First-principles data

Calculations on Zn$_4$AgInLa$_6$ [I4/mmm] with DFT-HSE06 yield a volume of 27.9 Å³ per atom.
Calculations on AcHgO6I [P312] (+3% biaxial strain in the (0001) plane) with DFT-PBEsol yield a calculated band gap of 1.25 eV.
Calculations on Ba2Ta2Se2OF2 [I4/mmm] (on the lattice of Ba2V2Se2OF2) with DFT-PBEsol (remark: doubtful: it relaxed to a cell whose proportions differ from the given one's by over 8%; without LO-TO splitting) yield a highest zone-center phonon of 651 cm⁻¹.
Calculations on AlZr$_3$CN [P$\bar{3}$m1] with PET-OMAD-S (machine-learned potential) yield a formation energy of -1.14 eV per atom.
With DFT-HSE06, we obtain for GaIn$_3$ScN$_5$ [R3m] ((0001) plane strained biaxially by -2.25%) a strain normal to the (0001) plane of 1.413 %.
Calculations on In$_2$SeS [Cm] with r²SCAN+D3(BJ) yield a lattice constant a of 11.61 Å, a lattice constant b of 4.025 Å, a lattice constant c of 4.641 Å, a density of 5.568 g/cm³, a mean distance to the nearest neighbour of 2.591 Å and a β of the conventional cell of 110.4 °.
Calculations on Cd$_3$MgS$_2$Te$_2$ [Amm2] with HSE12 yield a hole mass (harmonic mean over directions) of 0.349 m_e, a shear modulus (Hill average) of 16.48 GPa, a Young's modulus (Hill average) of 44.43 GPa, a highest zone-centre vibration of the computed cell of 303.7 cm⁻¹, a Poisson's ratio (Hill average) of 0.348 and a longitudinal speed of sound in a polycrystal of 3.830 km/s.
Calculations on Ti$_3$Pb$_2$O$_8$ [C2/m] with DFT-PBEsol yield a static dielectric constant of 66.1.
With DFT-HSE06, we obtain for Al$_3$Ga$_2$Sb$_5$ [C2] a calculated smallest direct gap of 1.589 eV.
With DFT-PBEsol, we obtain for Ga5BP6 [Pmm2] (on the lattice of Ga5BAs6) a calculated band gap of 0.98 eV.
Calculations on GaAl$_2$Zn$_6$V$_3$ [C2/m] (at 2 GPa) with DFT-PBEsol (remark: without LO-TO splitting) yield a highest zone-center phonon of 363 cm⁻¹.
With PET-OMat-S (machine-learned potential), we obtain for MoLaNAs [P4/nmm] a formation energy of -0.68 eV per atom.
With DFT-HSE06, we obtain for B20 PtAl [P213] (+3.6% uniaxial strain along [111], other dimensions held) a calculated band gap of 0.00 eV. In experiments on unstrained PtAl (cubic chiral B20 (FeSi type), P213), the band gap is 0 eV (metallic, no gap).
With vdW-DF-cx, we obtain for beta-CdAg$_2$I$_4$ [I$\bar{4}$2m] ((100) plane strained biaxially by -1.2%) a volume of 34.8 Å³ per atom.
With PET-OMat-S+D3(BJ) (machine-learned potential), we obtain for AlLiC [F$\bar{4}$3m] (remark: without LO-TO splitting) a highest zone-center phonon of 602 cm⁻¹.
With AM05, we obtain for GeSiO4 [I41md] (-2% uniaxial strain along [110]) a calculated band gap of 3.08 eV.